| compound | symmetry | system | method | remark | result | measured |
|---|---|---|---|---|---|---|
| Au1 Ba1 Si1 Zn2 | I4mm | substitutional Cd impurity at the Zn site, sublattice concentration 1/10 | r²SCAN | - | unit-cell edge length a 4.444 Å; lattice parameter c 11.00 Å; average distance from the impurity site to the 4 nearest atoms 2.751 Å; relative change in mean atomic volume 1.466 % | - |
| B1 Cr1 F6 Tl1 | P1 | - | PBEsol | doubtful | unit-cell edge length a 4.706 Å; length of lattice vector b 5.303 Å | - |
| thallium(I) orthoborate | P63/m | substitutional Ga impurity at the B site, sublattice concentration 1/4 | r²SCAN | - | unit-cell edge length a 9.556 Å; lattice parameter c 3.693 Å; average distance from the impurity site to the 3 nearest atoms 1.784 Å; relative change in mean atomic volume 4.049 % | - |
| Au8InSn2 | C2/m | - | PBEsol | - | unit-cell edge length a 15.09 Å; length of lattice vector b 4.137 Å; lattice parameter c 6.813 Å; calculated density 15.68 g/cm^3; mean nearest-neighbour (NN) spacing 2.880 Å; angle β between the conventional lattice vectors a and c 106.2 degrees | - |
| Cu1 N2 P1 | I-42d | substitutional W impurity at the Cu site, sublattice concentration 1/8 | r²SCAN | - | unit-cell edge length a 4.478 Å; lattice parameter c 7.756 Å; average distance from the impurity site to the 4 nearest atoms 2.114 Å; relative change in mean atomic volume 1.609 % | - |
| CaGa4O7 | C2/c | Ir substituting for Ga (site 2 of 2), 1 in 8 | HSE06 | - | unit-cell edge length a 13.16 Å; length of lattice vector b 9.023 Å; lattice parameter c 5.716 Å; average distance from the impurity site to the 4 nearest atoms 1.955 Å; relative change in mean atomic volume 0.713 % | - |
| stannite copper cadmium tin sulfide | - | substitutional Se impurity at the Cd site, sublattice concentration 1/4 | r²SCAN | - | unit-cell edge length a 5.613 Å; lattice parameter c 10.85 Å; average distance from the impurity site to the 4 nearest atoms 2.707 Å; relative change in mean atomic volume 0.719 % | - |
| Sr3IrO6 | P21/c | - | r²SCAN | not the ground state | unit-cell edge length a 5.816 Å; length of lattice vector b 6.057 Å; lattice parameter c 10.13 Å | - |
| ThIn2PbTe4 | P2/m | - | r²SCAN | - | unit-cell edge length a 7.953 Å; length of lattice vector b 4.590 Å; lattice parameter c 8.370 Å | - |
| Hf3 S6 Se4 Zr2 | P3m1 | - | r²SCAN+D3(BJ) | - | unit-cell edge length a 3.694 Å; lattice parameter c 29.97 Å | - |
| Al4 Cd1 S1 Sb4 | R3m | substitutional Se impurity at the Sb site (site 3 of 4), sublattice concentration 1/16 | r²SCAN | - | unit-cell edge length a 4.345 Å; lattice parameter c 52.37 Å; average distance from the impurity site to the 4 nearest atoms 2.602 Å; relative change in mean atomic volume -0.718 % | - |
| strontium orthostannate | Cmce | substitutional P impurity at the Sn site, sublattice concentration 1/4 | r²SCAN | - | unit-cell edge length a 5.643 Å; length of lattice vector b 12.57 Å; lattice parameter c 5.685 Å; average distance from the impurity site to the 6 nearest atoms 1.780 Å; relative change in mean atomic volume -3.122 % | - |
| rhombohedral nickel carbide | - | substitutional Zn impurity at the Ni site, sublattice concentration 1/24 | r²SCAN | - | unit-cell edge length a 4.573 Å; lattice parameter c 12.84 Å; average distance from the impurity site to the 2 nearest atoms 2.088 Å; relative change in mean atomic volume 1.175 % | - |
| Ca2 Pd3 Sb4 | I4/mmm | - | r²SCAN | - | unit-cell edge length a 4.515 Å; lattice parameter c 41.57 Å | - |
| Ga1 O2 Tl1 | C2/m | substitutional Ge impurity at the Ga site, sublattice concentration 1/6 | r²SCAN | - | unit-cell edge length a 10.47 Å; length of lattice vector b 3.355 Å; average distance from the impurity site to the 5 nearest atoms 1.858 Å | - |
| Pt12Ni3Cu | P4/mmm | Ag substituting for Pt (site 3 of 5), 8.33% Ag | PBEsol | - | unit-cell edge length a 3.838 Å; lattice parameter c 15.33 Å; average distance from the impurity site to the 12 nearest atoms 2.727 Å; relative change in mean atomic volume 0.594 % | - |
| GST124 | R3m | substitutional Rh impurity at the Ge site, sublattice concentration 1/7 | r²SCAN+rVV10 | - | unit-cell edge length a 4.197 Å; lattice parameter c 42.61 Å; average distance from the impurity site to the 3 nearest atoms 2.709 Å; relative change in mean atomic volume -1.992 % | - |
| Na3InCl6 | R-3 | - | HSE06 | - | unit-cell edge length a 7.052 Å; lattice parameter c 17.92 Å | - |
| Rh5 V3 | Amm2 | - | r²SCAN | - | unit-cell edge length a 4.290 Å; length of lattice vector b 5.396 Å; lattice parameter c 9.273 Å | a = 4.32, b = 5.42, c = 9.276 Å (on the paper's own axes) |
| Au2 Mg4 Ni1 | R-3m | - | r²SCAN | - | unit-cell edge length a 4.476 Å; lattice parameter c 21.77 Å; calculated density 7.253 g/cm^3; mean nearest-neighbour (NN) spacing 2.714 Å; closest atom–atom distance 2.690 Å | - |
| tetra-auricupride (AuCu) | - | - | r²SCAN | - | unit-cell edge length a 2.853 Å; lattice parameter c 3.570 Å | a = 2.8, c = 3.67 Å (diffraction) |
| trirutile-type magnesium tantalate | - | substitutional Fe impurity at the Mg site, sublattice concentration 1/4 | r²SCAN | - | unit-cell edge length a 4.735 Å; lattice parameter c 9.183 Å; average distance from the impurity site to the 6 nearest atoms 2.117 Å; relative change in mean atomic volume 0.353 % | - |
| Co7Ga | Fm-3m | Pb substituting for Ga, 1 in 4 | r²SCAN | - | unit-cell edge length a 7.166 Å; average distance from the impurity site to the 12 nearest atoms 2.626 Å; relative change in mean atomic volume 2.834 % | - |
| NbAs | I41md | Cd substituting for Nb, 1 in 18 | r²SCAN | - | unit-cell edge length a 3.471 Å; lattice parameter c 11.83 Å; average distance from the impurity site to the 6 nearest atoms 2.734 Å; relative change in mean atomic volume 1.299 % | - |
| Cd1 Cu2 Ge1 Te4 | I-42m | - | HSE06 | - | unit-cell edge length a 6.201 Å; lattice parameter c 12.02 Å | a = 6.14 Å (tetragonal, XRD) |
| B4 Ce1 Ni1 | I4/mmm | substitutional Nd impurity at the Ce site (21-fold site), sublattice concentration 1/4 | PBEsol | - | unit-cell edge length a 7.543 Å; lattice parameter c 8.532 Å; average distance from the impurity site to the 21 nearest atoms 2.905 Å; relative change in mean atomic volume -0.003 % | - |
| Au3 Cu2 | - | (001)-oriented film, ~13 Å thick ({111} of the parent tetragonal lattice) | PBEsol | - | unit-cell edge length a 3.990 Å; length of lattice vector b 8.363 Å; mean nearest-neighbour (NN) spacing 2.610 Å; out-of-plane distance between the outermost atoms 11.98 Å | - |
| Ge2Si3 | C2/c | - | HSE06 | - | unit-cell edge length a 12.34 Å; length of lattice vector b 5.520 Å; lattice parameter c 8.731 Å; calculated density 3.622 g/cm^3; mean nearest-neighbour (NN) spacing 2.369 Å; angle β between the conventional lattice vectors a and c 135.0 degrees | - |
| SrNiO3 | Pm-3m | Zn substituting for Ni, 1 in 8 | r²SCAN | - | unit-cell edge length a 3.817 Å; average distance from the impurity site to the 6 nearest atoms 1.989 Å; relative change in mean atomic volume 1.232 % | - |
| delafossite copper gallium oxide | R-3m | substitutional S impurity at the O site, doped with 12.5% sulfur | HSE06 | - | unit-cell edge length a 3.058 Å; lattice parameter c 17.68 Å; average distance from the impurity site to the 4 nearest atoms 2.175 Å; relative change in mean atomic volume 8.704 % | - |
| monoclinic strontium orthosilicate | - | substitutional Ir impurity at the Si site, sublattice concentration 1/4 | HSE06 | - | unit-cell edge length a 5.804 Å; length of lattice vector b 7.172 Å; lattice parameter c 11.31 Å; average distance from the impurity site to the 4 nearest atoms 1.883 Å; relative change in mean atomic volume 4.786 % | - |
| Mg2Pt3Pd2 | C2/m | Fe substituting for Pt (next to 3 Mg, 5 Pd and 4 Pt), 1 in 12 | PBEsol | - | unit-cell edge length a 8.547 Å; length of lattice vector b 3.987 Å; lattice parameter c 6.274 Å; average distance from the impurity site to the 12 nearest atoms 2.733 Å; relative change in mean atomic volume -0.606 % | - |